optB88-vdW run on monoclinic Pt₂SnSTe₃Se₂ (space group #8) finished: computed energy band gap = 0.00 eV
HSEsol run on monoclinic Sc₅CO₅ (space group #12) finished: computed energy band gap = 0.00 eV
HISS run on monoclinic Ti₂Ru₅Al₃ intermetallic (space group #10), (110) face, 11.1 Å film finished: computed energy band gap = 0.00 eV
HSE06 run on tetragonal SrAu₂Ag₂ intermetallic (space group #139) finished: computed energy band gap = 0.00 eV
BEEF-vdW run on orthorhombic zinc telluride (ZnTe) (space group #59), (010) face, 19.8 Å film finished: computed energy band gap = 1.25 eV; vs measured: bulk ZnTe (F-43m): band gap 2.26 eV
HSE06 run on monoclinic Sn₆Se₂S₃ (space group #5) finished: computed energy band gap = 0.00 eV
HSE06 run on monoclinic Cd₂MgS₂Te (space group #8) finished: computed energy band gap = 1.99 eV
PBEsol run on tetragonal yttrium antimonide (Y₂Sb) (space group #139) finished: computed energy band gap = 0.00 eV